MS1 run on RuAgRb2F6 (space group Fm-3m) finished: magnetization M = 0.10 μB/atom
HSE06 run on MnSrCl4 (space group P2/m), parallel magnetic moments finished: magnetization M = 0.83 μB/atom
HLE17 run on BiFe2NaO6 (space group R3), magnetic ordering: ferromagnetic finished: magnetization M = 0.80 μB/atom
PBEsol run on UWB4 (space group Cmmm), +2% biaxial strain in the (001) plane (remark: doubtful) finished: magnetization M = 0.12 μB/atom
optB86b-vdW run on C12H11Cl3CoN6 (space group P-1), at 0.5 GPa finished: magnetization M = 0.09 μB/atom
HSE06 run on MnCoS3 (space group P2_1/m) finished: magnetization M = 0.80 μB/atom
r2SCAN run on alpha-Fe, parallel magnetic moments finished: magnetization M = 2.64 μB/atom; vs observed: Fe (Im-3m): saturation moment per atom = 2.22 μB (magnetization)
HSE12s run on B1 NpS, +2.4% (001) biaxial strain, out-of-plane dimension fixed (remark: doubtful: the cells may be in different spin or electronic states, so their differences needn't come from the stated change) finished: magnetization M = 2.06 μB/atom
r²SCAN+rVV10 run on MoVSnS6 (space group P3m1), at 3 GPa finished: magnetization M = 0.12 μB/atom
LDA run on InCu2AuCo2 (space group P3m1), at 8 GPa finished: magnetization M = 0.28 μB/atom
r2SCAN run on NbCo2 (space group P63/mmc) finished: magnetization M = 1.28 μB/atom
HSE06 run on B20-type MnGe, -1.5% uniaxial strain parallel to [001] finished: magnetization M = 1.32 μB/atom; vs observed: unstrained MnGe (B20, P213): saturation moment per atom = 0.95 μB (in a saturating field, 5 K, approximate; field-induced technical saturation above about 13 T, helimagnet, magnetization curves)
PBEsol run on ordered MnPt5As0.5P0.5 (space group I4/mmm), collinear AFM, moments changing sign from one (101) plane to the next finished: magnetization M = 0.00 μB/atom
MVS run on Mn2BaPSb (space group I4mm), magnetic ordering: ferromagnetic finished: magnetization M = 1.32 μB/atom
WC run on CsCl-type CoSi (space group Pm-3m), +1% uniaxial strain along [111] finished: magnetization M = 0.24 μB/atom
HSE06 run on IrRuMoO6 (space group P3m1), under biaxial strain of -1.2% in the (0001) plane finished: magnetization M = 0.20 μB/atom
r2SCAN run on H4CoNBr3 (space group P63) finished: magnetization M = 0.33 μB/atom
r2SCAN run on Mn2SeTe (space group Pmmn), +2% biaxial strain in the (001) plane (remark: not the ground state) finished: magnetization M = 2.50 μB/atom
rev-vdW-DF2 run on Co2Ta (space group Fd-3m), at 12 GPa finished: magnetization M = 0.00 μB/atom
PBEsol run on Ga5FeY3 (space group P-62m) finished: magnetization M = 0.14 μB/atom
TM run on L12 Fe3Ge, under biaxial strain of +2% in the (001) plane finished: magnetization M = 1.63 μB/atom; vs observed: unstrained Fe3Ge (Pm-3m): net moment = 1.65 μB/atom (by magnetisation measurements)
r2SCAN run on VAu4 (space group C2/m), +3% biaxial strain in the (100) plane finished: magnetization M = 0.00 μB/atom; vs observed: unstrained VAu4 (Ni4Mo type, I4/m): saturation moment per atom = 0.184 μB
r2SCAN run on hcp Co (space group P6_3/mmc) finished: magnetization M = 1.73 μB/atom; vs observed: saturation moment per atom = 1.715 μB (hcp, 0 K)
LDA run on Pt2CoW (space group P4/mmm) (remark: not the ground state) finished: magnetization M = 0.00 μB/atom